{"compound": "tungsten disulfide", "space_group": "P63/mmc, No. 194", "system": "+2.4% biaxial strain in the (0001) plane, other dimensions held", "method": "GFN1-xTB (tight binding)", "remark": "without LO-TO splitting", "highest phonon wavenumber at q = 0 (without LO–TO splitting) [cm⁻¹]": 434, "experiment": "WS2 (P63/mmc): highest zone-centre phonon 438 cm⁻¹ (at 300 K, by infrared reflectance, on a pressed pellet)"}
{"compound": "NiSi", "space_group": "Pmmn", "system": "+2.4% uniaxial strain along [010]", "method": "DFT-r2SCAN", "remark": "without LO-TO splitting", "highest phonon wavenumber at q = 0 (without LO–TO splitting) [cm⁻¹]": 418, "experiment": "NiSi (Pnma): highest zone-centre phonon 398 cm⁻¹ (film, Raman scattering at room temperature)"}
{"compound": "Ru2CuAl6", "space_group": "C2/m, No. 12", "method": "optB88-vdW", "remark": "without LO-TO splitting", "highest phonon wavenumber at q = 0 (without LO–TO splitting) [cm⁻¹]": 418}
{"compound": "ScCuOTe", "space_group": "Pmm2", "method": "SevenNet-l3i5 (machine-learned potential)", "remark": "without LO-TO splitting", "highest phonon wavenumber at q = 0 (without LO–TO splitting) [cm⁻¹]": 361}
{"compound": "Ni2Cu2In3Sn", "space_group": "Pmm2, No. 25", "method": "PET-OMat-S (machine-learned potential)", "remark": "without LO-TO splitting", "highest phonon wavenumber at q = 0 (without LO–TO splitting) [cm⁻¹]": 210}
{"compound": "GeBiAsTe4", "space_group": "I-4m2", "method": "DFT-PBEsol", "remark": "without LO-TO splitting", "highest phonon wavenumber at q = 0 (without LO–TO splitting) [cm⁻¹]": 121}
{"compound": "EuMnSb2", "space_group": "I4/mmm, No. 139", "method": "PET-OMat-S (machine-learned potential)", "remark": "not the ground state; without LO-TO splitting", "highest phonon wavenumber at q = 0 (without LO–TO splitting) [cm⁻¹]": 181}
{"compound": "Ga2AlInAsBi3", "space_group": "Cm", "method": "MACE-MPA-0 (machine-learned potential)", "remark": "without LO-TO splitting", "highest phonon wavenumber at q = 0 (without LO–TO splitting) [cm⁻¹]": 255}